Calculated properties

| Crystal | Symmetry | Case | Method | Remark | Magnetization M [Bohr magnetons per atom] | measured |
|---|---|---|---|---|---|---|
| Li2MnCoAs2 (lithium manganese cobalt arsenide) | P-4m2 | +1.6% uniaxial strain along [100] | DFT-LDA | doubtful | 0.19 | - |
| MnCoPtPd | Pmm2 | -1% uniaxial strain along [100] | DFT (PBEsol) | - | 0.00 | - |
| TiAl3-type VPt3 | - | - | DFT (PBE) | - | 0.14 | saturation moment per atom = 0.025 μB (4.2 K, high-field magnetization to 150 kOe) |
| MnFeBr6 (manganese iron bromide) | R3 | +1.2% biaxial strain in the (0001) plane | rev-vdW-DF2 | - | 0.12 | - |
| Co3PdPt2 | P3m1 | - | r2SCAN meta-GGA | - | 1.12 | - |
| VFe3N (vanadium iron nitride) | P4/mmm | -1.5% biaxial strain in the (110) plane | r2SCAN meta-GGA | doubtful | 1.16 | - |
| Mn3Ni2AgP3 | Amm2 | +0.8% biaxial strain in the (001) plane | RPBE | - | 0.76 | - |
| CrNb3S6 (chromium niobium sulfide) | P6322 | +1% biaxial strain in the (10-10) plane | DFT (PBEsol) | doubtful | 0.30 | unstrained CrNb3S6 (sqrt3 x sqrt3 Cr-intercalated 2H-NbS2, P6322): saturation moment per atom = 0.268 μB (single crystal, 2 K, M(H) magnetometry) |
| Cs2AgFe3F12 (cesium silver iron fluoride) | C2/m | - | r2SCAN meta-GGA | - | 0.28 | - |
| CsVMo2O8 (cesium vanadium molybdenum oxide) | P-3m1 | at 4 GPa | DFT (PBEsol) | - | 0.17 | - |
| HfFe6Ge6-type LuMn6Sn6 | - | +2% biaxial strain in the (0001) plane, other dimensions held | WC | - | 1.07 | - |
| Ti3Cr3Al2C4 (titanium chromium aluminum carbide) | P-3m1 | on the lattice of Ti3Ta3Al2C4 | DFT (PBEsol) | - | 0.25 | - |
| CuTiF6 (copper titanium fluoride) | P-1 | on the lattice of CuSnF6 | HSEsol | - | 0.12 | - |
| CrFeAl2Ge2 | P-4m2 | +1% biaxial strain in the (100) plane | DFT (PBE) | - | 0.49 | - |
| VSnS4 (vanadium tin sulfide) | - | sheet | DFT (PBE) | doubtful | 0.13 | - |
| intermetallic CoAuCuIn | F-43m | - | DFT-LDA | - | 0.10 | - |
| intermetallic CoCuAl | P3m1 | - | r2SCAN meta-GGA | - | 0.47 | - |
| Hf3VCN3 | Amm2 | +1.5% shear strain between [010] and [001] | PBE+rVV10L | - | 0.12 | - |
| Cd2MnZnTe4 | Cm | +2% uniaxial strain along [100] | DFT (PBE) | - | 0.62 | - |
| CdMn2ZnTe4 (cadmium manganese zinc telluride) | R3m | +1.6% uniaxial strain along [11-20] | PW91 | - | 1.25 | - |
| KCaCrO3 (potassium calcium chromium oxide) | Cmce | - | r2SCAN meta-GGA | - | 0.00 | - |
| Rb2FeCoF6 (rubidium iron cobalt fluoride) | Fm-3m | - | r2SCAN meta-GGA | - | 0.70 | - |
| intermetallic V3PtZn8 | P4/mmm | - | DFT (PBE) | not the ground state; doubtful | 0.02 | - |
| NiAs-type MnSe | - | -1% biaxial strain in the (0001) plane | DFT (PBE) | - | 0.00 | - |